Calculated properties

* AlHfIrRu [F-43m], +1% [111] uniaxial strain: HSE06 volume 15 Å³ per atom
* At2Zn [C2/c]: r2SCAN+D3(BJ) volume 41 Å³ per atom
* C2Zr3 [C2/m]: r²SCAN volume 16 Å³ per atom
* CuPd2Sn [P4/mmm]: PET-OMat-S (machine-learned potential) volume 16 Å³ per atom
* ordered Ba0.5Sr0.5O2 [Cmmm]: r²SCAN volume 15 Å³ per atom
* TiO2-II [Pbcn], +1.2% uniaxial strain along [010]: PBEsol+U volume 10 Å³ per atom [experimental value: unstrained TiO2 (P42/mnm): volume = 10.38 Å³/atom (diffraction)]
* HgLi2Se4Si [I-42m]: PET-OMAD-S (machine-learned potential) volume 24 Å³ per atom
* wurtzite cadmium(II) telluride, +1% (11-20) biaxial strain: Stillinger-Weber (force field) volume 35 Å³ per atom [experimental value: unstrained CdTe (F-43m): volume = 34.01 Å³/atom (diffraction)]